crystal; space group; case; lab value; method; remark; result
ZnMn2CrO6; R3; +1.5% biaxial strain in the (0001) plane; -; PBEsol; -; net moment 0.40 μB per atom
CoN; P-6m2; -; -; RPA@r²SCAN; -; energy of formation 0.68 eV per atom
C₁₅H₇Cl₂N₄O₂; P2₁/c; at 0.5 GPa; -; rVV10; doubtful: the gap is so narrow that the bands may be inverted; hole mass (harmonic mean over directions) 0.905 m_e
GeFBr; C2/m; -; -; rev-vdW-DF2; -; volume 23.8 Å³ per atom
AlSeF; P-1; -; -; HSE06+D3(BJ); -; calculated band gap 4.22 eV
C₁₂H₁₀P₂Te₂; P1; -; -; MACE-MPA-0+D3(BJ) (machine-learned potential); doubtful: it relaxed to a cell whose proportions differ from the given one's by over 8%; energy of formation 0.13 eV per atom
W₄S₂Se₅Te; P3m1; -; -; LDA; -; mean electron mass 0.41 electron masses
Ba₄Ge₃O₁₀; I4/mmm; -; -; SOGGA11; -; mean electron mass 0.35 electron masses
TiCo5; Cm; -; -; EAM (force field); -; "shear modulus (Hill average) 49.70 GPa; Young's modulus (Hill average) 135.5 GPa; Poisson's ratio (Hill average) 0.363; longitudinal speed of sound in a polycrystal 5.443 km/s; transverse speed of sound in a polycrystal 2.521 km/s; elastic Debye temperature 368.0 K"
La₄Zn₂Mg; R-3m; -; -; PET-MAD-S 1.6 (machine-learned potential); -; volume 28.6 Å³ per atom
TiPdGe; F-43m; -; TiPdGe (P-62m): volume 15.52 Å³/atom (293 K, diffraction); OFR2; -; volume 17.0 Å³ per atom
GdBi₂O₄Cl; P4/mmm; -1% equibiaxial strain in (001); -; MACE-MPA-0 (machine-learned potential); -; "energy relative to the unstrained cell 2.351 meV/atom; mean in-plane stress, positive in tension -2.154 GPa"